Simulation summary

crystal & space group & system & functional & remark & result & experimental value \\
\hline
CuAl & Fd-3m, #227 & - & DFT-PBE & - & computed band gap 0.00 eV & CuAl (body-centered orthorhombic): band gap = 0 eV (metallic, no gap) \\
SiO2 & P6222 & +2% biaxial strain in the (11-20) plane & PET-MAD-S 1.6 (machine-learned potential) & - & mean atomic volume 13.9 Å3/atom & unstrained SiO2 (P6222): volume = 13.23 Å³/atom (diffraction) \\
ZrSn2S6 & P-3m1 & - & rev-vdW-DF2 & - & hole effective mass mh* harmonically averaged over directions 0.846 m0 & - \\
MoNbSe4 & P-6m2, #187 & -0.75% biaxial strain in the (0001) plane & GFN1-xTB (tight binding) & doubtful: it relaxed to a cell whose proportions differ from the given one's by over 8% & mean atomic volume 18.6 Å3/atom & - \\
ordered Ni2Ge0.25Si0.75 & Pm, #6 & -1.2% uniaxial strain along [001] & PET-OMAD-S (machine-learned potential) & - & mean atomic volume 10.8 Å3/atom & - \\
GaB5N3P3 & Amm2, #38 & - & PET-OMat-S+D3(BJ) (machine-learned potential) & without LO-TO splitting & highest-frequency Γ mode without LO–TO splitting 1561 cm^-1 & - \\
cubic double perovskite MoZnSr2O6 & - & -1% uniaxial strain along [001] & DFT-PBE & - & mean atomic volume 12.8 Å3/atom & unstrained MoZnSr2O6 (I4/m): volume = 12.46 Å³/atom (diffraction) \\
Tl2TeCl6 & Fm-3m, #225 & +2% uniaxial strain along [001] & PBE0@PBE & - & computed band gap 3.66 eV & - \\
ordered Ga0.5Al0.5Sb0.25As0.75 & Cm, #8 & - & PBE+D3(BJ) & - & ΔHf -0.30 eV atom⁻¹ & - \\
Zr2Hf2CN2 & R3m, #160 & +0.75% biaxial strain in the (0001) plane & DFT-PBE & - & computed band gap 0.00 eV & - \\
CuMgCaS3 & P-6, #174 & - & DFT-PBE & - & length of lattice vector a 6.327 Å; cell length c 3.638 Å; volumetric mass density 2.951 g cm⁻³; mean NN distance 2.397 Å & - \\
CoNiB2 & Pmn21 & - & LAK & - & DOS within ~0.2 eV of EF 0.409 states/eV per atom & - \\
ZrO2 & P42/nmc & -4.5% biaxial strain in the (100) plane & PET-MAD-S 1.6 (machine-learned potential) & - & mean atomic volume 10.6 Å3/atom & unstrained ZrO2 (P42/nmc): volume = 11.13 Å³/atom (diffraction) \\
GaIn2S3 & P-3m1, #164 & - & PET-OMAD-S (machine-learned potential) & - & G_Hill 20.32 GPa; VRH-averaged elastic modulus E 54.02 GPa; C11 90.48 GPa; C12 44.78 GPa; C13 41.51 GPa; C33 55.41 GPa & - \\
GaPS2Te2 & C2, #5 & - & PBE+D3(BJ) & - & computed band gap 0.19 eV & - \\
Mo2Gd2O7 & Fd-3m, #227 & +1% uniaxial strain along [001] & DFT-PBEsol & - & magnetic moment per atom 1.64 μ_B/atom & unstrained Mo2Gd2O7 (cubic pyrochlore, Fd-3m): saturation moment per atom = 1.436 μB (powder, 2.5 K, magnetisation) \\
BiSi2NbO8 & I-4m2, #119 & +0.75% uniaxial strain along [001] & DFT-PBE & - & effective mass of electrons 1.43 m0 & - \\
GaTlPAs & Pmm2, #25 & -1% uniaxial strain along [001] & DFT-PBEsol & - & largest Ga–ligand distance in the first coordination shell 2.465 Å; average strain perpendicular to the loading direction 0.346 % & - \\
Pd6Ge2Si & P-62m, #189 & +2.4% biaxial strain in the (0001) plane & DFT-PBE & - & length of lattice vector a 6.858 Å; cell length c 3.347 Å; volumetric mass density 9.889 g cm⁻³; mean NN distance 2.549 Å; shortest Si–neighbor distance in the first coordination shell 2.452 Å; largest Si–ligand distance in the first coordination shell 2.663 Å & - \\
rock-salt YAs & Fm-3m & -1.5% uniaxial strain along [001] & CHGNet 0.3.0 (machine-learned potential) & without LO-TO splitting & highest-frequency Γ mode without LO–TO splitting 134 cm^-1 & - \\
ordered AlP0.5Sb0.5 & R3m, #160 & - & PET-OMat-S (machine-learned potential) & - & lowest zone-centre optic mode frequency (negative when imaginary) 66.55 cm^-1 & - \\
ordered Ga0.5Al0.5As & P3m1, #156 & +1.5% biaxial strain in the (0001) plane & DFT-PBE & - & hole effective mass mh* harmonically averaged over directions 0.205 m0 & - \\
V3Co2NiSi3 & P3m1 & - & DFT-PBEsol & - & DOS within ~0.2 eV of EF 0.566 states/eV per atom; max. atomic spin moment ms 0.000 Bohr magnetons & - \\
RhCuAl2 & Fm-3m & +2.25% shear strain between [001] and [110] & DFT-PBE & - & DOS within ~0.2 eV of EF 0.361 states/eV per atom; average Fermi velocity 8.346 10⁵ m/s; energy relative to the unstrained structure 1.851 meV atom⁻¹ & - \\